Calculated properties

CsAcSeS [P2/m, No. 10] / r²SCAN / mean S–neighbor distance (3 nearest neighbors): 3.042 Å / mean Se–neighbor distance (3 nearest neighbors): 3.126 Å
MgCaTe2 [P4/mmm, No. 123] / DFT-LDA / enthalpy of formation: -1.23 eV atom⁻¹
ordered Ba0.5Sr0.5CuAs [P-3m1, No. 164] / r²SCAN / ρ_calc: 5.868 g/cc / mean nearest-neighbour (NN) spacing: 2.761 Å / unit-cell parameter a: 4.290 Å / unit-cell parameter c: 8.910 Å / mean bond length between the Cu site and its 3 nearest neighbours: 2.477 Å
wolframite-type indium orthotantalate / HSE / lowest ω_opt(Γ) (< 0 if imaginary): 109.4 1/cm
Sr3Sc4O9 [R-3] / r²SCAN / direction-averaged hole mass mh (harmonic mean): 1.194 m0
LaPtNiAl [R3m, No. 160] / HSE / enthalpy of formation: -0.92 eV atom⁻¹
InAl2NP2 [P3m1, No. 156], at 8 GPa / r²SCAN / calculated band-gap energy: 0.60 eV
Fe3Sn2Pb [P-6m2, No. 187] / PBEsol+SOC / density of electronic states g(E) within roughly 0.2 eV on either side of the Fermi level: 0.800 states/eV per atom / largest on-site spin moment: 2.267 μB / maximum absolute local orbital moment: 0.079 μB
ordered PtS0.6SeTe0.4 [P3m1, No. 156], at 8 GPa / rVV10 / atomic volume: 19.5 Å^3/atom
Al2SSe2 [Cc, No. 9], +2% biaxial strain in the (010) plane, other dimensions held / r²SCAN / calculated band-gap energy: 3.08 eV
Ca3AsBrCl2 [P4/mmm, No. 123], on the lattice of Ca3SbBrCl2 / r²SCAN / calculated minimum direct energy gap: 2.231 eV
TiNi (titanium nickelide) [Pnma, No. 62], on the lattice of TiIr / GGA-PBEsol (remark: doubtful: the average over energy may be far from the value at the Fermi level itself, and can even change the other way) / density of electronic states g(E) within roughly 0.2 eV on either side of the Fermi level: 1.008 states/eV per atom
Mg6Al2N [Fm-3m, No. 225] / WC / enthalpy of formation: -0.19 eV atom⁻¹
Ga3AlPBiAs2 [Pm] / WC / density of electronic states g(E) within roughly 0.4 eV on either side of the Fermi level: 0.036 states/eV per atom
YSc2InN4 [I4/mmm, No. 139], -1% uniaxial strain along [110] / rSCAN / calculated band-gap energy: 1.01 eV
α-strontium metasilicate, -1.6% biaxial strain in the (100) plane / GGA-PBEsol / lowest ω_opt(Γ) (< 0 if imaginary): 87.69 1/cm
CS2 [Pa-3] / HSE06+D3 / calculated minimum direct energy gap: 4.496 eV
CaZnGa2Al [I-4m2, No. 119], -1.5% biaxial strain in the (001) plane / r²SCAN / unit-cell parameter a: 4.097 Å / unit-cell parameter c: 11.11 Å / ρ_calc: 4.845 g/cc / mean nearest-neighbour (NN) spacing: 2.643 Å / shortest Zn–neighbor distance in the first coordination shell: 2.564 Å / longest Zn–neighbour distance in the first coordination sphere: 2.564 Å
Cd2ZnSTe2 [Imm2, No. 44] / GGA-PBEsol / atomic volume: 28.6 Å^3/atom
Sr3N2 [R-3c] / CAM-B3LYP / calculated minimum direct energy gap: 3.893 eV
ZnAg [P-3m1, No. 164] / PET-OMat-S (machine-learned potential) / enthalpy of formation: -0.03 eV atom⁻¹; vs measured: ZnAg (Pm-3m): formation enthalpy -13 kJ/mol
In4Bi [P-3m1, No. 164], -1.6% uniaxial strain along [1-100] / HSE / calculated band-gap energy: 0.00 eV
HfW [P4/nmm, No. 129] / rSCAN / density of electronic states g(E) within roughly 0.2 eV on either side of the Fermi level: 1.184 states/eV per atom / average electron speed at the Fermi level: 3.362 10⁵ m/s
Hf3Te2SH3Br3 [Cm, No. 8] / r2SCANh (remark: doubtful: it includes the strain energy of another functional's geometry) / excess enthalpy over a mechanical mixture of R3m HfSHBr and R3m HfTeHBr: -1.495 meV/atom